Computed values

1. NbVN2 in No. 156: r²SCAN V/N 12 A^3/atom
2. SrMg2N2 in No. 164, +2% biaxial strain parallel to (0001): PET-OMAD-S+D3(BJ) (machine-learned potential) V/N 14 A^3/atom
3. ordered Mg0.5Zn0.5O in No. 160, +2% biaxial strain parallel to (0001): PBEsol V/N 12 A^3/atom
4. Ta5Rh in P4/mmm, -2% biaxial strain in the (001) plane: HSE12 V/N 17 A^3/atom
5. Pb3SnSe3Te in No. 160, -3% biaxial strain parallel to (0001): r2SCAN+rVV10 V/N 29 A^3/atom
6. LiGaF4 in No. 65: PET-MAD-S 1.6 (machine-learned potential) V/N 10 A^3/atom
7. RuCu5 in No. 65: r2SCAN+rVV10 V/N 12 A^3/atom
8. TiAgZnSn in No. 99: GAM V/N 19 A^3/atom
9. W5Mo4 in No. 139, -3% biaxial strain parallel to (100): PBEsol V/N 15 A^3/atom
10. Ag2Ge in P-1: SevenNet-l3i5 (machine-learned potential) V/N 18 A^3/atom
11. Hf4PtPd in P4/mmm, -2.4% uniaxial strain along [001]: HSE06 V/N 19 A^3/atom
12. FeZn2Cu in No. 123: r2SCAN+rVV10 V/N 12 A^3/atom
13. ScZrTi2P2 in No. 107: PBEsol V/N 16 A^3/atom
14. Ge2TiCl8 in No. 12: rVV10 V/N 26 A^3/atom
15. In2PSb in R3m, at 1.5 GPa: LDA V/N 28 A^3/atom
16. trigonal barium disilicide, at 6 GPa: r²SCAN V/N 23 A^3/atom; vs expt.: BaSi2 (P-3m1) at ambient pressure: volume = 25.20 Å³/atom (diffraction)
17. CuAlSe2 in P42/m: r²SCAN V/N 26 A^3/atom; vs expt.: CuAlSe2 (I-42d): volume = 21.54 Å³/atom (diffraction)
18. ordered Sn0.125Si0.875 in No. 146: MS2 V/N 19 A^3/atom
19. NiIr7 in No. 225: BEEF-vdW V/N 14 A^3/atom
20. VRhSn in No. 216: SCAN V/N 18 A^3/atom
21. SrRhSn in No. 129, +2% strain applied along the [110] axis: HSE06 V/N 26 A^3/atom
22. GaAl2PSb2 in Imm2: PBEsol V/N 26 A^3/atom
23. K2HgSiSe4 in No. 121, -2.4% strain applied along the [001] axis: r²SCAN V/N 27 A^3/atom
24. cadmium gallium telluride (CdGa2Te4) in No. 111: PBEsol V/N 31 A^3/atom; vs expt.: CdGa2Te4 (I-4): volume = 31.32 Å³/atom (diffraction)
25. YCu3AgZn2 in Fmm2: GAM V/N 17 A^3/atom
26. Al2Te5 in No. 36: r2SCAN+D3(BJ) V/N 33 A^3/atom
27. CsCl-type cobalt monosilicide: PET-OMat-S (machine-learned potential) V/N 11 A^3/atom
28. NiTe5 in No. 10: HISS V/N 28 A^3/atom
29. Mo5Nb3 in No. 123: PET-OMAD-S (machine-learned potential) V/N 16 A^3/atom
30. ordered BeCdSe0.5Te1.5 in No. 42: optPBE-vdW V/N 28 A^3/atom
31. W3Ir in No. 223: r2SCAN-L V/N 16 A^3/atom
32. Hf4In in No. 71: r²SCAN V/N 22 A^3/atom